Ba11Sb10 (Immm): calculated and measured properties

Volume
- calculated, r2SCAN+rVV10: 39.24 Å³/atom
- expt.: 38.60 Å³/atom (diffraction)